{"formula": "ZnSnF6", "sg": "P-31c", "xc": "r²SCAN", "electronic band gap at the r2SCAN level without SOC [eV]": 4.64}
{"formula": "B1 YN", "measured": "band gap 1.5 eV", "xc": "r²SCAN", "electronic band gap at the r2SCAN level without SOC [eV]": 0.58}
{"formula": "Rb4Nb2Si8O23", "sg": "P-1", "xc": "r²SCAN", "electronic band gap at the r2SCAN level without SOC [eV]": 4.49}
{"formula": "YScCF2", "sg": "P3m1, No. 156", "xc": "r²SCAN", "electronic band gap at the r2SCAN level without SOC [eV]": 1.41}
{"formula": "(NH4)2InF5", "sg": "C2/c", "xc": "r²SCAN", "electronic band gap at the r2SCAN level without SOC [eV]": 5.92}
{"formula": "K2NaScAs2", "sg": "Ibam", "xc": "r²SCAN", "electronic band gap at the r2SCAN level without SOC [eV]": 1.57}
{"formula": "ScVCo2Sb2", "sg": "Pmn2_1, No. 31", "xc": "r²SCAN", "electronic band gap at the r2SCAN level without SOC [eV]": 0.76}
{"formula": "C17H14N2O", "sg": "P-1, No. 2", "xc": "r²SCAN", "electronic band gap at the r2SCAN level without SOC [eV]": 3.40}
{"formula": "C16H8F6", "sg": "C2/c, No. 15", "xc": "r²SCAN", "electronic band gap at the r2SCAN level without SOC [eV]": 3.37}
{"formula": "Hg2CdF6", "sg": "P4_2/mnm, No. 136", "xc": "r²SCAN", "electronic band gap at the r2SCAN level without SOC [eV]": 1.55}
{"formula": "K5Y2Si4O13F", "sg": "P2_1/m, No. 11", "xc": "r²SCAN", "electronic band gap at the r2SCAN level without SOC [eV]": 5.17}
{"formula": "Na3In3TeS8", "sg": "R-3m, No. 166", "xc": "r²SCAN", "electronic band gap at the r2SCAN level without SOC [eV]": 1.49}
{"formula": "AgScSeS", "sg": "Cm, No. 8", "xc": "r²SCAN", "electronic band gap at the r2SCAN level without SOC [eV]": 1.06}
{"formula": "C10H2Cl4F3NO2", "sg": "P-1, No. 2", "xc": "r²SCAN", "electronic band gap at the r2SCAN level without SOC [eV]": 2.84}
{"formula": "Cs2MoC2O4S5", "sg": "Pna21", "xc": "r²SCAN", "electronic band gap at the r2SCAN level without SOC [eV]": 1.58}
{"formula": "RbPF6", "sg": "R-3m, No. 166", "xc": "r²SCAN", "electronic band gap at the r2SCAN level without SOC [eV]": 8.52}
{"formula": "C15H8F2O", "sg": "Pmn2_1, No. 31", "xc": "r²SCAN", "electronic band gap at the r2SCAN level without SOC [eV]": 2.74}
{"formula": "RbPaBi2", "sg": "R-3m, No. 166", "xc": "r²SCAN", "electronic band gap at the r2SCAN level without SOC [eV]": 0.87}
{"formula": "RhO(OH)", "sg": "Pmn2_1, No. 31", "xc": "r²SCAN", "electronic band gap at the r2SCAN level without SOC [eV]": 1.37}
{"formula": "Rb2YScSe4", "sg": "P2/m", "xc": "r²SCAN", "electronic band gap at the r2SCAN level without SOC [eV]": 1.94}
{"formula": "CaPb4S5", "sg": "Immm, No. 71", "xc": "r²SCAN", "electronic band gap at the r2SCAN level without SOC [eV]": 1.08}
{"formula": "Cs2PdBr4Cl2", "sg": "I4/mmm", "xc": "r²SCAN", "electronic band gap at the r2SCAN level without SOC [eV]": 0.63}
{"formula": "Ba2RhTeO6", "sg": "R-3m, No. 166", "xc": "r²SCAN", "electronic band gap at the r2SCAN level without SOC [eV]": 0.84}
{"formula": "Ba2Bi2O2Se3", "sg": "C2/m, No. 12", "xc": "r²SCAN", "electronic band gap at the r2SCAN level without SOC [eV]": 1.64}
{"formula": "LiCa2InO4", "sg": "P2/m, No. 10", "xc": "r²SCAN", "electronic band gap at the r2SCAN level without SOC [eV]": 3.36}
{"formula": "C12H9Cl4N2O2", "sg": "P-1, No. 2", "xc": "r²SCAN", "electronic band gap at the r2SCAN level without SOC [eV]": 0.90}
{"formula": "CrF6", "sg": "R-3, No. 148", "xc": "r²SCAN", "electronic band gap at the r2SCAN level without SOC [eV]": 2.11}
{"formula": "cotunnite-type ThS2", "xc": "r²SCAN", "electronic band gap at the r2SCAN level without SOC [eV]": 1.42}
{"formula": "ZrS2", "sg": "R-3m, No. 166", "measured": "ZrS2 (1T octahedral layered, P-3m1): band gap 1.68 eV", "xc": "r²SCAN", "electronic band gap at the r2SCAN level without SOC [eV]": 1.15}
{"formula": "CeAcBeN3", "sg": "P2_1/m, No. 11", "xc": "r²SCAN", "electronic band gap at the r2SCAN level without SOC [eV]": 1.12}
{"formula": "LiCu2SbS4", "sg": "I-42m", "xc": "r²SCAN", "electronic band gap at the r2SCAN level without SOC [eV]": 0.41}
{"formula": "C10H15N3O5", "sg": "P2_1, No. 4", "xc": "r²SCAN", "electronic band gap at the r2SCAN level without SOC [eV]": 3.86}